Computed values

Compound, Symmetry, System, lab value, Theory, Remark, Result
orthorhombic Al3As5Ga4P2, Imm2, at 1 GPa, -, r2SCAN meta-GGA, -, cell volume per atom 21.8 Å3/atom
WMo3S2Se6, P3m1, -, -, DFT-LDA, -, computed band-gap energy 0.73 eV
L12 Rh3V, -, +1.6% biaxial strain in the (001) plane, -, r2SCAN+rVV10, -, mean Fermi velocity ⟨v_F⟩ 4.981 10⁵ m/s; E_strain 9.555 meV/atom; ⟨σ_∥⟩ (tension positive) 7.046 GPa
NbCu2, Immm, -, -, RPA@PBEsol, doubtful: it includes the strain energy of another functional's geometry, formation energy from the elements 0.11 eV/atom
orthorhombic Co6Pd2SbSn3, Pmm2, -, -, vdW-DF-cx, -, electronic density of states near the Fermi level (within about 0.4 eV) 1.281 states/eV per atom; degree of spin polarisation around E_F -49.56 %; maximum spin magnetic moment on a single atom 0.880 Bohr magnetons
TiSe, P-6m2, on the lattice of ZrSe, -, HSE12s, -, computed band-gap energy 0.00 eV
orthorhombic AtBr2I, Cmc21, at 4 GPa, -, r2SCAN+D3(BJ), doubtful, electron effective mass m* 0.27 m0
CuBSSe, Cc, -, -, sX-LDA, -, computed band-gap energy 2.36 eV
tetragonal Mg2O3Zn, I4/mmm, -, -, DFT (PBEsol), without LO-TO splitting, highest phonon wavenumber at q = 0 (without LO–TO splitting) 558 cm⁻¹
trigonal AlGa2N3, P3m1, +1% biaxial strain in the (0001) plane, "AlGa2N3 (alloy, P63mc): band gap 4.09 eV (film, photoluminescence peak)", GW (G₀W₀@HSE06), -, computed band-gap energy 4.32 eV
monoclinic AuBi2CuTe6, Cm, +1.6% uniaxial strain along [001], -, HSE06 hybrid DFT, -, computed band-gap energy 0.51 eV
monoclinic NiSe4W, P2/c, -1.5% uniaxial strain along [100], -, r2SCAN meta-GGA, -, unit-cell edge length a 5.350 Å; unit-cell edge length b 7.007 Å; c lattice constant 6.145 Å; mass per unit volume 8.053 g/cm^3; ⟨d_NN⟩ 2.425 Å; distance from nickel to the closest atom in its first coordination shell 2.406 Å
tetragonal AuCuPd6, P4/mmm, -, -, EAM (force field), -, "elastic constant C44 67.63 GPa; ν_VRH 0.385; speed of sound (longitudinal, polycrystalline) 4.360 km s⁻¹; transverse sound velocity v_t of the polycrystalline aggregate 1.889 km s⁻¹; Debye temperature derived from elastic moduli 259.2 K"
trigonal ordered ZrS0.2SeTe0.8, P3m1, -, -, r2SCAN+D3(BJ), -, mass per unit volume 5.663 g/cm^3; ⟨d_NN⟩ 2.743 Å; unit-cell edge length a 3.838 Å; c lattice constant 32.03 Å; mean Zr-site bond distance (CN = 6) 2.763 Å
Ca2In3Cu2, C2/m, -, -, r2SCAN meta-GGA, -, cell volume per atom 22.5 Å3/atom
rhombohedral CrMoO6V2, R3, "-2.4% biaxial strain in the (0001) plane, other dimensions held", -, DFT (PBEsol), -, ⟨d_NN⟩ 1.919 Å; distance from chromium to the closest atom in its first coordination shell 1.901 Å; d_max from Cr to its first coordination shell 1.964 Å
cubic Co2InMn, Fm-3m, -, -, HSE06 hybrid DFT, -, computed band-gap energy 0.00 eV
triclinic CuF6Si, P-1, -, -, SevenNet-l3i5 (machine-learned potential), without LO-TO splitting, highest phonon wavenumber at q = 0 (without LO–TO splitting) 745 cm⁻¹
rhombohedral Cu4Pt3, R3m, -, -, EAM (force field), -, incompressibility 166 GPa
cubic Mo7Ru, Im-3m, -, -, rMS-RPBEl, -, formation energy from the elements 0.07 eV/atom
ScMn2Ga4, I4/mmm, -, -, r2SCAN+rVV10, -, cell volume per atom 15.3 Å3/atom
monoclinic AlIn2O6Sc, C2/m, -, -, WC, -, computed band-gap energy 1.49 eV
trigonal GeSSb4Te6, P-3m1, -, -, HSE06 hybrid DFT, -, computed lowest direct band-gap energy E_dir 0.493 eV
trigonal HKNaP, P3m1, -, -, PET-OMat-S (machine-learned potential), -, formation energy from the elements -0.34 eV/atom
tetragonal Au4CaIn2, I4/mmm, -, -, HSE12s, -, electronic density of states near the Fermi level (within about 0.2 eV) 0.260 states/eV per atom
Cu2ZnGeTe4, I-42m, -0.5% biaxial strain in the (110) plane, -, N12, -, cell volume per atom 26.7 Å3/atom
Sc4PtNi2Ga, R-3m, -, -, r2SCAN meta-GGA, -, electronic density of states near the Fermi level (within about 0.2 eV) 0.596 states/eV per atom; G_H 46.56 GPa; VRH Young's modulus 123.2 GPa; elastic constant C11 184.0 GPa; elastic constant C12 86.23 GPa; elastic constant C13 78.24 GPa
Mg2Co2Ge, P4/mbm, -, -, SevenNet-l3i5 (machine-learned potential), -, "elastic constant C44 36.22 GPa; ν_VRH 0.368; speed of sound (longitudinal, polycrystalline) 4.910 km s⁻¹; transverse sound velocity v_t of the polycrystalline aggregate 2.246 km s⁻¹; Debye temperature derived from elastic moduli 305.7 K"
B3 BeS, -, -2% biaxial strain in the (001) plane, -, DFT (PBEsol), -, hole effective mass m_h* harmonically averaged over directions 0.450 m0; E_strain 6.750 meV/atom; ⟨σ_∥⟩ (tension positive) -3.710 GPa
monoclinic Hf2Se6Sn, C2/m, -, -, HSE06 hybrid DFT, doubtful: it includes the strain energy of another functional's geometry, formation energy from the elements -1.12 eV/atom
FeB-type MnB, Pnma, +0.75% biaxial strain in the (010) plane, -, SCAN, -, electronic density of states near the Fermi level (within about 0.2 eV) 0.221 states/eV per atom; degree of spin polarisation around E_F -30.36 %; maximum spin magnetic moment on a single atom 2.307 Bohr magnetons
orthorhombic Al2CoCu, Cmme, -, -, PET-OMat-S (machine-learned potential), -, wavenumber of the lowest-lying optical phonon at the Brillouin zone centre (negative if imaginary) 108.4 cm⁻¹